Calculated properties

Q: What does r2SCAN give for a sheet of ZrSnSe4 (+3% biaxial strain in its plane)?
A: The theoretical band gap is 0.18 eV.

Task: estimate the PBE result for SnGe₂Te₃ [No. 164] (remark: doubtful: the gap is so narrow that the bands may be crossed or inverted).
Answer: theoretical band gap 0.03 eV

Task: estimate the GW (G0W0 from PBE) result for zincblende CdS (-3% biaxial strain parallel to (001)).
Answer: theoretical band gap 1.90 eV
In experiments on unstrained CdS (sphalerite, F-43m), the band gap is 2.42 eV (298 K).

Task: estimate the WC result for ordered Al₀.₂₅Ga₀.₇₅P [No. 215] (+2.4% biaxial strain parallel to (001)).
Answer: theoretical band gap 1.20 eV

Q: What does B3LYP give for zinc-blende GaP [F-43m]?
A: The theoretical band gap is 2.87 eV.
As measured, it has a band gap of 2.26 eV (zinc blende, indirect).

Q: What does GW (G0W0 from PBE) give for zincblende AlP?
A: The theoretical band gap is 2.44 eV.
In the lab, it shows a band gap of 2.5 eV (300 K).

Q: What does PBE give for CoO [No. 119] (applied [110]–[001] shear of +1.2%)?
A: The theoretical band gap is 0.00 eV.

Q: What does r2SCAN give for InGaO3 [Cm] (-1.2% uniaxial strain along [010])?
A: The theoretical band gap is 1.71 eV.
As measured, unstrained InGaO3 (β-Ga2O3 type, C2/m) has a band gap of 3.3 eV (approximate).

Q: What does AM05 give for NbGaRb₄F₁₂ [No. 164] (with the lattice vectors of Rb₄GaVF₁₂)?
A: The theoretical band gap is 3.24 eV.

Task: estimate the PW91 result for ordered Al₁.₅Ga₀.₅O₃ [No. 146].
Answer: theoretical band gap 4.55 eV
Experimentally, Al1.5Ga0.5O3 (alloy, R-3c) has a band gap of 7.88 eV (film, XPS energy-loss onset).

Task: estimate the r2SCAN+D3(BJ) result for Te₅Se₇ [No. 1] (+2% biaxial strain parallel to (001)).
Answer: theoretical band gap 0.35 eV

Q: What does PBEsol give for GaRuZrMg [No. 216]?
A: The theoretical band gap is 0.00 eV.